compound  symmetry  system  functional  remark  computed band gap [eV]  observed
manganese selenide  P63/mmc  P = 16 GPa  DFT (r2SCAN)  not the ground state; doubtful: it relaxed to a cell whose proportions differ from the given one's by over 8%  0.0  MnSe (NaCl type, Fm-3m) at ambient pressure: band gap 2.5 eV
SnCO4  Cc  +2% biaxial strain in the (001) plane  DFT (PBEsol)  -  2.3  -
stannite Cu2HgSiTe4  I-42m  -  PBE+D3  -  0.0  -
InBNP  P3m1  P = 4 GPa  PBE0  -  1.5  -
full-Heusler AlTaRu2  -  -  DFT (PBE)  -  0.0  -
AlB3N3P  Cm  -  HSE06@PBE  -  1.4  -
W2TiRuO8  Cm  -  DFT (PBEsol)  -  0.0  -
Cd4SSeTe2  P3m1  uniaxial strain ε = +2% along [0001]  hybrid DFT (HSE06)  -  0.6  -
wurtzite tin carbide  -  -  DFT (PBE)  -  1.3  -
Sc4Y3N7  C2/m  in the Sc4In3N7 lattice  hybrid DFT (HSE06)  -  0.8  -
Sn7Si  P3m1  -  PBE0  doubtful  0.2  -
Mo2SSe3  P3m1  -  PBE+D3(BJ)  -  0.7  -
PtBiSb  R3  -  DFT (r2SCAN)  -  0.0  -
Nb3MoSi8  P2/m  in the W3MoSi8 lattice  LAK  -  0.0  -
MoWS4  -  two-dimensional crystal, in-plane uniaxial ε = +4.5%, ⊥ shortest lattice translation, other dimensions kept constant  GFN1-xTB (tight binding)  -  1.2  -
Mg2Zn3O5  Cm  -  DFT (PBE)  -  1.5  Zn0.6Mg0.4O (alloy, wurtzite, P63mc): optical gap 4.35 eV (film, 298 K, direct-gap plot, excitonic edge, barrier layer, optical transmittance)
arsenic telluride  -  two-dimensional crystal  HSE06@PBE  -  1.0  -
InSc2BN4  P3m1  -  B3LYP  -  2.4  -
GeSi2N4  Cc  -3% strain along [001], no Poisson relaxation  GFN1-xTB (tight binding)  -  3.7  -
cubic perovskite strontium hafnate  -  P = 5 GPa  B3LYP  -  5.7  SrHfO3 (cubic perovskite, Pm-3m) at ambient pressure: band gap 6.1 eV
Hf2ZrSnS8  P-42m  P = 5 GPa  HSEsol  -  1.5  -
Lu4Ag2LiCuS8  Cm  -2.25% biaxial strain parallel to (001)  DFT (PBEsol)  -  1.8  -
cubic zinc selenide  -  P = 3 GPa  PW91  -  1.3  ZnSe (F-43m) at ambient pressure: band gap 2.82 eV
Pb4TeSe3  Pm-3m  uniaxial strain ε = -3.6% along [111]  DFT (PBEsol)  -  0.0  -
W2CrMoO12  Imm2  P = 16 GPa  DFT (PBEsol)  -  0.2  -
Mg2Zn2TeSe3  Fmm2  -  r2SCAN0  -  3.5  -
CsPbBr2I  Amm2  -  HSE06@PBE  -  1.9  -
HfTaAlC  P-3m1  -  DFT-LDA  -  0.0  -
Zn3S2Se  C222  uniaxial strain ε = -2.4% along [010]  GLLB-SC  -  1.8  -
cesium hexafluorosilicate  Fm-3m  P = 10 GPa  HSE06@PBE  -  10.5  -
B-tantalum pentoxide  C2/c  applied [001]–[010] shear of +2.25%  DFT (PBEsol)  -  3.1  unstrained Ta2O5 (Amm2): band gap 4.0 eV (powder, diffuse reflectance)
InAlS3  R3c  +3% shear strain between [11-20] and [0001]  HSE06@PBE  -  2.3  -